{"formula": "GeSiN2O", "sg": "P21", "case": "-2.4% biaxial strain in the (001) plane", "xc": "HSE06@PBE", "calculated Eg^dir [eV]": 5.666}
{"formula": "PbSiGe₆", "sg": "Amm2", "case": "+1.6% uniaxial strain along [010]", "xc": "GFN1-xTB (tight binding)", "remark": "doubtful: the k-mesh, or the interpolation on it, may be too coarse", "DOS within ~0.2 eV of EF [states/eV per atom]": 0.065}
{"formula": "Ca₃HfTi₂O₉", "sg": "P-3m1", "xc": "r²SCAN", "average electron effective mass [m_e]": 0.66}
{"formula": "LiCrVO₅", "sg": "Pmn2₁", "xc": "r²SCAN", "largest on-site spin moment [μB]": 1.900}
{"formula": "YIn₂GaO₆", "sg": "R3", "xc": "MACE-MPA-0 (machine-learned potential)", "lowest optical phonon frequency at Γ (imaginary shown as negative) [1/cm]": 122.0}
{"formula": "Pd₄GeSi", "sg": "P-6m2", "xc": "r²SCAN", "calculated band-gap energy [eV]": 0.00}
{"formula": "CuAu-ordered GaAlN₂", "xc": "GGA-PBEsol", "remark": "without LO-TO splitting", "maximum zone-center phonon frequency (no LO-TO splitting) [1/cm]": 689}
{"formula": "Co₂AgPd", "sg": "P2/m", "case": "+1% uniaxial strain along [001]", "xc": "GGA-PBEsol", "volume per atom [Å³/atom]": 13.2}
{"formula": "H4MnO2Cl2", "sg": "C2/m", "xc": "GGA-PBE", "largest on-site spin moment [μB]": 4.492}
{"formula": "In", "sg": "I4/mmm", "xc": "optB88-vdW", "volume per atom [Å³/atom]": 27.7, "experimental value": "volume 26.02 Å³/atom (diffraction)"}
{"formula": "PtAg₄", "sg": "Immm", "xc": "SevenNet-l3i5 (machine-learned potential)", "modulus of rigidity (Hill average) [GPa]": 31.69, "polycrystalline Young's modulus (Hill) [GPa]": 87.20}
{"formula": "Sr₂ZrRuO₆", "sg": "P4/mmm", "case": "at 2 GPa", "xc": "PET-OMat-S (machine-learned potential)", "volume per atom [Å³/atom]": 13.4}
{"formula": "GeSe", "case": "2D sheet, -1% biaxial strain in its plane", "xc": "PW91", "strain energy [meV atom⁻¹]": 1.466, "mean in-plane 2D stress (positive = tensile) [N/m]": -0.586}
{"formula": "KLiTa₂O₆", "sg": "R3", "xc": "GGA-PBE", "length of lattice vector a [angstrom]": 5.634, "cell length c [angstrom]": 14.09, "density [g/cc]": 6.481, "mean nearest-neighbour distance [angstrom]": 2.024, "minimum first-shell distance around K [angstrom]": 2.759, "maximum distance from K to its first-shell neighbors [angstrom]": 2.956}
{"formula": "dhcp La", "case": "started as P63/mmc", "xc": "PET-OMAD-S (machine-learned potential)", "remark": "doubtful: it relaxed to a cell whose proportions differ from the given one's by over 8%", "volume per atom [Å³/atom]": 33.8, "experimental value": "volume 37.42 Å³/atom (diffraction)"}
{"formula": "TiWO₅", "sg": "Pmc2₁", "xc": "revTPSS", "remark": "doubtful", "reciprocal of the direction-averaged inverse hole effective mass [m_e]": 1.734}
{"formula": "Cd₂HgZnSe₄", "sg": "P3m1", "xc": "r²SCAN", "calculated Eg^dir [eV]": 0.538}
{"formula": "AsSbSTe₂", "sg": "R3m", "xc": "r²SCAN", "reciprocal of the direction-averaged inverse hole effective mass [m_e]": 0.228}
{"formula": "TiWAl6", "sg": "C2/m", "case": "+1.5% uniaxial strain along [010]", "xc": "EAM (force field)", "remark": "doubtful: it relaxed to a cell whose proportions differ from the given one's by over 8%", "volume per atom [Å³/atom]": 16.9}
{"formula": "SnSSe", "sg": "R3m", "xc": "PBE+D3(BJ)", "density [g/cc]": 5.627, "mean nearest-neighbour distance [angstrom]": 2.711, "length of lattice vector a [angstrom]": 3.729, "cell length c [angstrom]": 16.89, "average of the 6 shortest interatomic distances from the Sn site [angstrom]": 2.727}
{"formula": "Ni3Tl2S2", "sg": "R-3m", "case": "-3% biaxial strain in the (10-10) plane", "xc": "GGA-PBEsol", "DOS within ~0.2 eV of EF [states/eV per atom]": 0.539, "strain energy [meV atom⁻¹]": 11.47, "half-trace of the in-plane stress tensor (compression negative) [GPa]": -3.912}
{"formula": "TiSiC2", "sg": "P3m1", "case": "-1% biaxial strain in the (11-20) plane", "xc": "GGA-PBEsol", "remark": "doubtful: the k-points may have missed a band edge, or a crossing of bands", "average electron effective mass [m_e]": 0.82}
{"formula": "Sn2Si4C5Ge", "sg": "P3m1", "case": "+3% biaxial strain in the (0001) plane", "xc": "GGA-PBE", "length of lattice vector a [angstrom]": 3.482, "cell length c [angstrom]": 16.84, "density [g/cc]": 4.532, "mean nearest-neighbour distance [angstrom]": 2.000, "minimum first-shell distance around Si [angstrom]": 1.893, "maximum distance from Si to its first-shell neighbors [angstrom]": 2.091}
{"formula": "hexagonal YAlO₃", "sg": "P6₃/mmc", "xc": "GGA-PBE", "ΔEf [eV per atom]": -3.26, "experimental value": "YAlO3 (perovskite, Pnma): formation enthalpy -1813.4 kJ/mol (298 K)"}